- In<sub>2</sub>Sc<sub>2</sub>YN<sub>5</sub> (Immm, #71), biaxial ε<sub>∥</sub> = -2%, (100) plane: PBEsol lattice constant a 3.325 Å, lattice constant b 4.581 Å, lattice constant c 15.83 Å, density 6.593 g/cm³, mean distance to the nearest neighbour 2.263 Å, shortest distance from N to its first shell of neighbours 2.233 Å
- ordered W<sub>0.5</sub>Mo<sub>0.5</sub>S<sub>2</sub> (P-6m2, #187): PBE+D3(BJ) lattice constant a 3.151 Å, lattice constant c 12.11 Å, density 6.508 g/cm³, mean distance to the nearest neighbour 2.403 Å
- Al<sub>2</sub>Ta (P6<sub>2</sub>22, #180), P = 4 GPa: MACE-MPA-0 (machine-learned potential) volume 16.1 Å³/atom
- ordered W<sub>0.5</sub>Mo<sub>0.5</sub>N (P3m1, #156), biaxial ε<sub>∥</sub> = +1.2%, (0001) plane: PBE lattice constant a 2.970 Å, lattice constant c 18.89 Å, density 10.62 g/cm³, mean distance to the nearest neighbour 1.989 Å, shortest distance from Mo to its first shell of neighbours 1.978 Å, longest distance from Mo to its first shell of neighbours 2.065 Å
- ordered Mg<sub>0.5</sub>Zn<sub>0.5</sub>Se (P3m1, #156): SevenNet-0 (machine-learned potential) bulk modulus 50 GPa
- β-carborundum, under uniaxial strain of +1.5% in the [110] direction, other dimensions fixed: PBEsol theoretical band gap 1.15 eV; vs experiment: unstrained SiC (β (cubic, 3C), F-43m): band gap 2.3 eV
- K2NaCl3 (P-3m1), +1.5% biaxial strain in the (0001) plane, other dimensions held: GW (G0W0@LDA) theoretical band gap 7.94 eV
- SnInAg<sub>6</sub> (P4/mmm, #123), under biaxial strain of +3% in the (001) plane, other dimensions fixed: PET-OMat-S (machine-learned potential) energy relative to the unstrained cell 14.63 meV/atom, mean in-plane stress, positive in tension 3.660 GPa
- B2 AgMg: SCAN density of states within about 0.2 eV of the Fermi level 0.262 states/eV per atom, mean Fermi velocity 13.40 10⁵ m/s, shear modulus (Hill average) 37.84 GPa, Young's modulus (Hill average) 97.70 GPa, elastic constant C11 105.5 GPa, elastic constant C12 64.07 GPa; vs experiment: C11 83.8 GPa (beta', single crystal, 300 K), C12 59.3 GPa (beta', single crystal, 77 K)
- MoCrW<sub>2</sub>O<sub>12</sub> (Imm2, #44): SCAN theoretical smallest direct gap 0.449 eV
- Nb<sub>2</sub>CSi (Pmmn, #59), P = 4 GPa: MS2 theoretical band gap 0.00 eV
- MoCrN<sub>2</sub> (P-3m1, #164): PBEsol bulk modulus 379 GPa
- Zn2SSe (P-4m2): PET-OMAD-S+D3(BJ) (machine-learned potential) shear modulus (Hill average) 30.33 GPa, Young's modulus (Hill average) 80.07 GPa, elastic constant C11 124.8 GPa, elastic constant C12 36.01 GPa, elastic constant C13 61.75 GPa, elastic constant C33 97.61 GPa
- β-trisilicon tetranitride (P6<sub>3</sub>/m, #176), starting from the P63 structure: LDA shear modulus (Hill average) 121.3 GPa, Young's modulus (Hill average) 312.7 GPa, elastic constant C11 418.0 GPa, elastic constant C12 195.8 GPa, elastic constant C13 111.4 GPa; vs experiment: shear modulus 123 GPa (β), Young's modulus 310 GPa (ceramic, hot-pressed, >95% Si3N4), C11 438 GPa (β, ceramic, single-crystal constants from X-ray elastic constants via Kröner model, gas-pressure sintered, X-ray diffraction sin²ψ), C12 195 GPa (single crystal, Brillouin scattering), C13 127 GPa (single crystal, Brillouin scattering)
- Si2GeN4 (P21/m): LDA formation energy -1.22 eV/atom
- SnZrSrBaO<sub>6</sub> (F-43m, #216), biaxial ε<sub>∥</sub> = +1.6%, (001) plane: LDA theoretical smallest direct gap 4.018 eV